First-principles data

r2SCAN meta-GGA gives Pb4SO7 in R3, no. 146 a density of states within about 0.4 eV of the Fermi level of 0.453 states/eV per atom.
r2SCAN meta-GGA gives LaAu4Cd3 in P4/mmm, no. 123 an energy of formation of -0.4 eV per atom.
r2SCAN meta-GGA predicts that In4NAs3 in Pmm2, no. 25 has an energy of formation of -0.2 eV per atom.
r2SCAN meta-GGA predicts that MoIr7 in P-6m2, no. 187 (remark: without LO-TO splitting) has a top optical phonon of 208 cm⁻¹.
BLYP predicts that KCaPO4 in P2_1/c, no. 14 (remark: doubtful) has a hole mass (harmonic mean over directions) of 5.958 m_e.
PBE0 predicts that Ba2La2O5 in P21/c (+1.5% biaxial strain in the (001) plane, other dimensions held) has a calculated band gap of 5.9 eV.
r2SCAN meta-GGA gives Sr2AgGa in R3m, no. 160 a calculated band gap of 0.0 eV.
HSE06 hybrid DFT gives In2GaSbN4 in Amm2 (on the lattice of In2GaAlN4) a calculated band gap of 0.0 eV.
DFT-LDA gives SrCaPb in Pnma, no. 62 (sheared by +2.4% between the [010] and [001] axes) (remark: doubtful: the gap is so narrow that the bands may be inverted) a hole mass (harmonic mean over directions) of 0.208 m_e.
HSE06 hybrid DFT gives La4Al2O in I4/mmm, no. 139 (cell parameters taken from La4In2O) an elastic constant C33 of 67.08 GPa, an elastic constant C44 of 22.20 GPa, a Poisson's ratio (Hill average) of 0.251, a longitudinal speed of sound in a polycrystal of 4.174 km/s, a transverse speed of sound in a polycrystal of 2.408 km/s and an elastic Debye temperature of 255.4 K.
DFT (PBEsol) gives USb2 in Pa-3 (remark: without LO-TO splitting) a top optical phonon of 137 cm⁻¹.
PET-MAD-S 1.6 (machine-learned potential) gives Ga5P3Se3 in Pmm2, no. 25 an energy of formation of -0.6 eV per atom.
HSEsol gives LaFeO3 in R-3c, no. 167 (all spins aligned parallel) a net moment of 1.0 μB per atom. Experiment gives LaFeO3 (orthorhombic perovskite, Pnma) a saturation moment per atom of 0.0088 μB (single crystal, in a saturating field, weak ferromagnetic moment of canted antiferromagnet).
HSE06 hybrid DFT gives Ti2ReS3Se3 in Cm a density of states within about 0.2 eV of the Fermi level of 0.107 states/eV per atom.
optB88-vdW gives cubic TaN (at 7.5 GPa) a volume of 11 Å³ per atom. As measured, TaN (P6/mmm) at ambient pressure has a volume of 11.28 Å³/atom (diffraction).
HSE06 hybrid DFT predicts that Ti2FePdSb2 in I-42d, no. 122 (at 5 GPa) has a change in volume of -2.991 %.